{"compound": "Co", "space_group": "Fm-3m", "method": "PBEsol", "atomic volume [Å³/atom]": 10.4, "experimental value": "volume 11.13 Å³/atom (291 K, diffraction)"}